Calculated properties

Crystal & Symmetry & Case & Functional & Remark & Result & experiment \\
\hline
RuPt$_{3}$ & #44 & - & PBEsol & - & calculated VBM–CBM gap 0.00 eV & - \\
InAlN$_{2}$ & #8 & point defect $\mathrm{Si_{N}}$ (next to 3 Al and 1 In), biaxially strained by +1% in the ordered crystal's own (10-10) plane, 1 out of 16 & PBEsol & - & lattice parameter a 5.851 Å; unit-cell parameter b 3.340 Å; c 5.503 Å; average distance from the impurity site to the 4 nearest atoms 2.414 Å; volume change per atom 2.932 % & - \\
awaruite (Ni$_{3}$Fe) & - & (111) facet, 8.1-Å-thick slab & PBE & doubtful: it includes the strain energy of another functional's geometry & surface energy γ 2.00 J/m^2 & - \\
Ga$_{4}$PAs$_{2}$Sb & #156 & point defect $\mathrm{Se_{P}}$, 1-in-4 replacement & PBEsol & doubtful & substitutional energy 0.16 eV & - \\
HfZrTaSe$_{6}$ & #149 & 2D sheet, number of layers: 1 & rev-vdW-DF2 & - & electronic DOS in a window of about ±0.2 eV centered on the Fermi energy 0.400 states/eV per atom & - \\
Cu7AgCd4 & Amm2 & - & PBE+D4 & - & V/N 15.1 Å^3/atom & - \\
CdZn2S2Se & P3m1 & Al substituting for Cd, 1 in 4 & SevenNet-l3i5 (machine-learned potential) & - & substitutional energy -1.08 eV & - \\
SnSiO$_{4}$ & #65 & +2% biaxial strain in the (001) plane, {001} in the parent tetragonal cell & r2SCAN & - & calculated widest band gap in the vicinity of the Fermi level 2.527 eV; calculated highest occupied to lowest unoccupied eigenvalue gap 2.527 eV & - \\
Si$_{3}$C$_{2}$ & #166 & point defect $\mathrm{F_{i}}^{0}$, 40-atom host supercell & PBE & - & max. displacement of host atoms 0.079 Å & - \\
WMoGe$_{2}$Si$_{2}$(110) surface & #12 & 9.0-Å-thick slab & r2SCAN & doubtful: it includes the strain energy of another functional's geometry & surface energy γ 1.89 J/m^2 & - \\
β-silicon nitride & - & - & PBE+D3(BJ) & doubtful: it includes the strain energy of another functional's geometry & enthalpy of formation -1.21 eV atom⁻¹ & formation enthalpy -828 kJ/mol, or -1.226 eV/atom (powder, 298.15 K, fluorine combustion calorimetry) \\
GaBP$_{2}$ & #156 & point defect $\mathrm{B_{i}}^{0}$, 36-atom cell, μ$_{i}$ = μ$_{i}$(pure element) & PET-OMat-S (machine-learned potential) & - & formation energy 2.22 eV & - \\
TaC & F-43m & (110) surface, 13.6 Å film & r2SCAN & - & surface energy γ 2.38 J/m^2 & TaC (phase not stated): mean surface energy 1.29 J/m² (1373 K) \\
ZrO2 & Pca21 & (100) surface, 5.3 Å film & HSE06@PBE & - & IP 8.52 eV & - \\
AlCl3 & C2/m, monoclinic & sheet, 3-layer-thick film & r²SCAN+D4 & - & cleaving energy 0.16 J/m^2 & - \\
Janus SnSSe & #156 & 2D sheet, 5-layer slab & rev-vdW-DF2 & doubtful & electron affinity χ 6.32 eV & - \\